Calculated properties

formula, space group, functional, average volume per atom [A^3/atom], experimental value
RhPd7, Fm-3m, SG4, 14.4, -
Mg4Hg2S5Se, "P3m1, trigonal", PET-OMat-S (machine-learned potential), 24.9, -
TeCl, "P-1, triclinic", r2SCAN+D3(BJ), 29.5, -
Mg5Hg3, Cmmm, MACE-MPA-0 (machine-learned potential), 21.5, Mg5Hg3 (P63/mcm): volume 21.90 Å³/atom (diffraction)